[r2SCAN] Cd2BeO3 (Pca21): cell volume per atom = 11.1 Å3/atom
[r2SCAN] K3Na2SiP3 (P21/c), (110) surface: surface formation energy = 0.34 J m-2
[r2SCAN] Cu4MoO5 (I4): mass per unit volume = 5.48 g/cm³, formation energy with respect to competing phases = 41 meV atom⁻¹, cohesive energy Ec = 4.64 eV atom⁻¹
[r2SCAN] Ba4Mn2TaSbO11F (Cmc21): mass per unit volume = 6.71 g/cm³, formation energy with respect to competing phases = 43 meV atom⁻¹, cohesive energy Ec = 5.65 eV atom⁻¹
[SCAN] ScZnIn (F-43m): total magnetic moment per atom = 0.00 μ_B/atom
[r²SCAN+rVV10] Bi2ZnZrO6 (P-3m1): mass per unit volume = 6.69 g/cm³, formation energy with respect to competing phases = 240 meV atom⁻¹, cohesive energy Ec = 4.89 eV atom⁻¹
[r²SCAN+rVV10] CrCl2 (P21/c): mass per unit volume = 3.20 g/cm³, formation energy with respect to competing phases = 38 meV atom⁻¹, cohesive energy Ec = 3.53 eV atom⁻¹; vs experiment: CrCl2 (Pnnm): density = 2.9 g/cm³ (298 K), cohesive energy = 3.58 eV per atom (heats of formation)
[r²SCAN+U] TlWO3 (I41/a): cell volume per atom = 14.8 Å3/atom
[the Wannier-Mott model (on r²SCAN's masses and permittivity)] LiScGeS4 (Cmcm) (remark: by the Wannier-Mott model): calculated Eb of the optical-gap exciton = 0.12 eV
[r²SCAN+rVV10] Fe2Au5As3 (P21): cell volume per atom = 16.7 Å3/atom
[r²SCAN+U] LaCu3AlTc3O12 (P2/c): modulus of rigidity (G) = 108 GPa, Young's modulus E = 280 GPa
[r²SCAN+rVV10] PtC (P21/m): cell volume per atom = 12.1 Å3/atom
[r2SCAN] CuGa2AsSe2 (I-4m2): modulus of rigidity (G) = 36 GPa, Young's modulus E = 92 GPa
[r²SCAN+rVV10] LaBiZnO4 (Pc): total magnetic moment per atom = 0.00 μ_B/atom
[r2SCAN] BaZnSb2O5 (P21/c): total magnetic moment per atom = 0.00 μ_B/atom
[G₀W₀@r²SCAN, before the exciton] CsMg(BF4)3 (R-3): calculated Eg (G0W0, no excitonic correction) = 13.17 eV
[r²SCAN+U] FeScTaO5 (Cmc21): cell volume per atom = 12.9 Å3/atom
[r2SCAN] Co2PdAuGe2 (Amm2): calculated energy band gap = 0.00 eV
[DD-RSH-CAM with spin-orbit coupling] NbO2F (R-3m): calculated energy band gap = 5.95 eV; vs experiment: NbO2F (alloy, Pm-3m): band gap = 3.2 eV
[r2SCAN] SrTh2H6 (P-3m1): bulk elastic modulus = 72 GPa
[r2SCAN] Cs6Ba2CaI12 (R-3): mass per unit volume = 4.00 g/cm³, cohesive energy Ec = 3.09 eV atom⁻¹
[r2SCAN] AlMo3N5 (C2/m) (remark: the magnetic order is undecided): largest local moment = 0.25 μB, magnetisation μ0M = 0.01 T, unsigned degree of spin polarisation at EF = 53 %, magnetic energy difference ΔE = E_other − EFM (lowest-energy other order) = -1 meV per magnetic atom
[r²SCAN+rVV10] Be2CON2 (P63cm): mass per unit volume = 2.79 g/cm³, formation energy with respect to competing phases = 16 meV atom⁻¹, cohesive energy Ec = 6.08 eV atom⁻¹
[r2SCAN] (118) Mo3Mn surface (P4/mmm): surface formation energy = 2.76 J m-2
[r²SCANh] Pd2TiO6 (P42/mnm): total magnetic moment per atom = 0.00 μ_B/atom
[r2SCAN] Cr2SeS (P-6m2): mass per unit volume = 5.15 g/cm³, formation energy with respect to competing phases = 47 meV atom⁻¹, cohesive energy Ec = 3.88 eV atom⁻¹, DOS at EF = 0.38 per eV per atom
[r²SCAN+rVV10] PtCu2Al2 (I-42d): formation energy = -0.07 eV atom⁻¹
[r²SCAN+rVV10] Ag3RuCl6 (P-1): calculated energy band gap = 0.63 eV
[r²SCAN+rVV10] CuSn2Bi3 (P4/mmm): mass per unit volume = 9.66 g/cm³, formation energy with respect to competing phases = 267 meV atom⁻¹, cohesive energy Ec = 2.86 eV atom⁻¹, DOS at EF = 0.45 per eV per atom
[HSE06] Ag5Fe3F14 (R-3m): formation energy = -1.99 eV atom⁻¹
[PBEsol] VNiRh4Ga2 (P4/mmm): total magnetic moment per atom = 0.00 μ_B/atom
[r2SCAN] Mn2FeCo (P4mm): total magnetic moment per atom = 0.68 μ_B/atom